Task: estimate the rSCAN result for Ag1 In1 Sn1 (space group No. 216).
Answer: volume 25.8 Å3/atom

Q: What does r2SCAN+D3(BJ) give for Br3 H1 Si1 (space group No. 173) (under an applied pressure of 4 GPa)?
A: The volume is 23.1 Å3/atom.

As measured, MoB (I41/amd) has a volume of 10.23 Å³/atom (diffraction).
Q: What does DFT-r2SCAN give for MoB (molybdenum monoboride) (space group No. 141)?
A: The volume is 10.3 Å3/atom.

Task: estimate the PET-OMat-S (machine-learned potential) result for In2 La1 Pd1 Pt1 (space group No. 129).
Answer: volume 23.1 Å3/atom

Task: estimate the PET-OMat-S (machine-learned potential) result for Ac1 Li2 Na1 P2 (space group No. 164) ([0001] axis strained uniaxially by +0.8%).
Answer: volume 20.4 Å3/atom

Q: What does rev-vdW-DF2 give for Cs2 F6 N1 Na1 (space group No. 225) (under an applied pressure of 9 GPa)?
A: The volume is 13.8 Å3/atom.

Q: What does DFT-r2SCAN give for Ca1 Fe1 P2 Rh1 (space group No. 119)?
A: The volume is 15.1 Å3/atom.

Q: What does DFT-PBEsol give for Co6 Rh1 Ru1 (space group No. 25) ((001)-plane biaxial strain: -2%)?
A: The volume is 11.0 Å3/atom.

When unstrained PdTe (P63/mmc) is measured, the volume is 21.17 Å³/atom (diffraction).
Task: estimate the WC result for PdTe (space group Fm-3m) (+1.5% biaxial strain in the (001) plane).
Answer: volume 21.4 Å3/atom

Q: What does DFT-PBEsol give for Al3SiCP2N (space group Pm)?
A: The volume is 14.6 Å3/atom.

Q: What does AM05 give for O1 Ti1 Y3 (space group No. 221)?
A: The volume is 21.0 Å3/atom.

When C5H4N2O2 (P21/m) is measured, the volume is 10.17 Å³/atom (293 K, diffraction).
Q: What does MACE-MPA-0+D3(BJ) (machine-learned potential) give for C5H4N2O2 (space group No. 11)?
A: The volume is 10.3 Å3/atom.

Q: What does PET-OMat-S+D3(BJ) (machine-learned potential) give for C2H3P (space group No. 36) (under an applied pressure of 4.5 GPa) (remark: doubtful: it relaxed to a cell whose proportions differ from the given one's by over 8%)?
A: The volume is 9.7 Å3/atom.

Task: estimate the PET-OMAD-S (machine-learned potential) result for As4 Ga1 In5 N2 (space group No. 8).
Answer: volume 22.6 Å3/atom

Task: estimate the SCAN result for Hf3 Sn1 (space group No. 221).
Answer: volume 21.0 Å3/atom

Q: What does DFT-PBEsol give for AuAg (space group P21/m)?
A: The volume is 16.8 Å3/atom.

Q: What does DFT-PBEsol give for C1 Na1 P1 (space group No. 8) (under an applied pressure of 0.5 GPa)?
A: The volume is 20.0 Å3/atom.

Task: estimate the r2SCAN+D3(BJ) result for C6H10S6 (space group No. 5) (under an applied pressure of 6 GPa).
Answer: volume 10.3 Å3/atom

Task: estimate the OFR2 result for O1 Sc2 (space group No. 141).
Answer: volume 15.3 Å3/atom

Q: What does r2SCAN+D3(BJ) give for Hf1 Se12 Zr3 (space group No. 8) ([010] axis strained uniaxially by -1.5%)?
A: The volume is 23.7 Å3/atom.

Q: What does DFT-r2SCAN give for Ag1 Ga2 Sc2 (space group No. 127)?
A: The volume is 18.9 Å3/atom.

Q: What does HISS give for Ta2CrRu (space group P4/mmm)?
A: The volume is 15.0 Å3/atom.

Q: What does DFT-HSE06 give for Al1 Cu3 Ni1 (space group No. 107)?
A: The volume is 12.1 Å3/atom.

Task: estimate the DFT-r2SCAN result for Cd1 S6 Zn5 (space group No. 146) ([11-20] axis strained uniaxially by +4.5%).
Answer: volume 20.8 Å3/atom

Q: What does MACE-MPA-0 (machine-learned potential) give for Ag1 Au1 K2 P2 Rb2 (space group No. 6) ((010)-plane biaxial strain: +0.75%)?
A: The volume is 30.3 Å3/atom.

Q: What does DFT-r2SCAN give for Mg1 S2 Sn1 (space group No. 47)?
A: The volume is 21.3 Å3/atom.

Task: estimate the r2SCAN+rVV10 result for B4 In2 P1 Sb5 (space group No. 156) ((0001)-plane biaxial strain: +0.75%).
Answer: volume 21.7 Å3/atom

Q: What does PET-OMat-S (machine-learned potential) give for C3 Ge4 Si6 Sn1 (space group No. 8) ([100] axis strained uniaxially by -0.75%)?
A: The volume is 16.6 Å3/atom.

Task: estimate the DFT-r2SCAN result for Nb4Ge4BiSb3 (space group I4mm).
Answer: volume 19.4 Å3/atom

Task: estimate the DFT-HSE06 result for Al7 P1 Sb6 (space group No. 119) ([100] axis strained uniaxially by +0.5%).
Answer: volume 28.0 Å3/atom

Task: estimate the DFT-PBEsol result for Mg6RhPt5 (space group Cmmm) (-4.5% uniaxial strain along [010]).
Answer: volume 15.1 Å3/atom

Task: estimate the HSE12 result for As4 Ca1 La1 Ni4 (space group No. 123).
Answer: volume 16.5 Å3/atom